monoclinic Bi₂OF₄ (C2/c) was studied in DD-RSH-CAM with spin-orbit coupling, where its calculated VBM–CBM gap equals 6.43 eV.
Within r²SCAN+U, tetragonal Ca₁₀FeMo₉O₄₀ (I-4) (remark: the magnetic order is undecided) is found to have a net magnetic moment μ of 0.03 μ_B/atom.
tetragonal Cu₄In₃Si₄BS₁₆ (P-4) was studied in derived from HSE06, and from the study of doping limits (r²SCAN, against HSE06's band edges), where its energy span from the hole-doping limit to the electron-doping limit equals 0.00 eV.
monoclinic Li₂Ni₂Mo₃O₁₂ (C2/c) was studied in r²SCAN+U, where its volumetric mass density equals 4.02 g cm⁻³ and its energy above the convex hull of competing phases equals 27 meV per atom. As measured, Li2Ni2Mo3O12 (Pnma) has a density of 4.36 g/cm³ (single crystal).
Within r²SCAN+U, the monoclinic Al₃VO₆ (101) surface (C2) is found to have a VBM depth below vacuum of 4.70 eV.
Within r²SCAN, the (0001) surface of delta-Pd2Al3 (P-3m1) is found to have a surface energy σ of 1.60 J/m2.
Within r²SCAN, hexagonal VAl₁₂ (P6₃/m) is found to have a compression modulus of 94 GPa.
Within HSE06, Cs3SiB11H2 (C2/m) is found to have a calculated VBM–CBM gap of 1.26 eV.
Within r²SCAN+rVV10, triclinic GdAg₈Hg₁₅ZnB₇Se₃₂ (P1) (remark: the magnetic order is undecided) is found to have a net magnetic moment μ of 0.11 μ_B/atom.
Within r²SCAN, AgO (I41/a) is found to have a volumetric mass density of 7.65 g cm⁻³, an energy above the convex hull of competing phases of -34 meV per atom and an E_coh of 3.00 eV atom⁻¹. When AgO (P21/c) is measured, the density is 7.483 g/cm³ (298 K).
monoclinic MoSb₂O₈ (P2/c) (element: O) was studied in r²SCAN, where its energy to create one oxygen vacancy on a crystal facet equals -0.70 eV.
Within r²SCAN+rVV10, monoclinic Ba₂PdH₄ (P2₁/m) is found to have a compression modulus of 31 GPa.
Within r²SCAN, tetragonal Ti₇TaAu₈ (P4mm) is found to have an average volume per atom of 16.9 Å^3/atom.
Within r²SCAN, La3Cu5 (Cmcm) is found to have a G-modulus of 15 GPa and a tensile modulus of 41 GPa.
Within the study of adsorption in HSE06+D4 (starting from r²SCAN's structures), the tetragonal AlTiN₂ (001) surface (P4/mmm) is found to have an adsorption energy of hydrogen from HSE06 with the D4 dispersion correction of -0.70 eV.
tetragonal W₁₀Hg₃Si₁₆ (I4/mmm) was studied in HSE06, where its calculated VBM–CBM gap equals 0.00 eV.
Within r²SCAN, the orthorhombic TiNb₃Re₂B₄ (001) surface (Amm2) is found to have a surface energy σ of 3.55 J/m2.
Within a fit to the RPA's screening (on r²SCAN's bands), tetragonal BaCaSi (P4/nmm) is found to have an inverse screening length μ of 1.13 Å⁻¹.
MnFe5Ge3 (P-31m) was studied in r²SCAN, where its formation energy equals 0.01 eV atom⁻¹.
triclinic ZrTi₈Si₁₅O₄₈ (P1) was studied in r²SCANh, where its net magnetic moment μ equals 0.00 μ_B/atom.
Within r²SCAN, tetragonal Ti₂FeCd₂ (I4/mmm) is found to have a volumetric mass density of 7.28 g cm⁻³, an energy above the convex hull of competing phases of 36 meV per atom, an E_coh of 3.32 eV atom⁻¹ and a DOS at E_F of 0.79 per eV per atom.
Within r²SCAN, the orthorhombic Cu₂ThTi₂O₇ (100) surface (Cmcm) (remark: may be polar) is found to have a surface energy σ of 2.12 J/m2.
the orthorhombic LiSrOF (100) surface (Pnma) was studied in r²SCAN, where its surface energy σ equals 0.68 J/m2.
Within G0W0 from r²SCAN, orthorhombic tin selenide (Pnma) (start: r²SCAN) is found to have a lowest direct r2SCAN+G0W0 bandgap of 1.55 eV and a direct QP gap minus fundamental QP gap (G_0W_0 from r2SCAN) of 0.24 eV. Experiment gives it a smallest direct gap of 1.05 eV (orthorhombic layered Pmcn, 300 K, polarised white-light reflection/transmission).
Within the study of a defect (r²SCAN+rVV10, against HSE06's band edges), an interstitial hydrogen atom in rhombohedral IrSiTe₃ (R-3) is found to have a formation energy of the defect with the Fermi level at mid-gap, under growth conditions that favour it of 1.39 eV.
Within HSE06, monoclinic ordered Ga₁.₅Al₀.₅O₃ (P2/c) is found to have a formation energy of -2.25 eV atom⁻¹.
the rhombohedral Nd₂Ni₂S (01-15) surface (R-3m) was studied in r²SCAN (remark: on (01−15), next to Nd and Ni), where its dissociative adsorption barrier of gas-phase N₂ (r2SCAN) equals 0.11 eV, its N₂ dissociation barrier relative to the adsorbed molecule at the r2SCAN level equals 0.81 eV and its r2SCAN energy of N₂ fragments coadsorbed on neighboring sites equals -0.41 eV.
Within r²SCAN+U, monoclinic Ca₂CrTiO₆ (P2₁/c) is found to have a volumetric mass density of 4.23 g cm⁻³ and an energy above the convex hull of competing phases of 23 meV per atom.
orthorhombic Bi₂Ga₄O₉ (Pbam) was studied in r²SCAN+rVV10, where its average electron effective mass equals 0.64 m₀.
the monoclinic Ca₇Zn₁₆GeSb₁₆ (110) surface (C2/m) was studied in r²SCAN, where its surface energy σ equals 0.45 J/m2.
cubic Ho₂MgTe₄ (Fd-3m) was studied in r²SCAN, where its average volume per atom equals 34.7 Å^3/atom.
Within HSE06, orthorhombic Y₂AlN₃ (Pnma) is found to have a calculated direct band gap of 2.23 eV and a calculated band gap including spin-orbit coupling of 2.12 eV.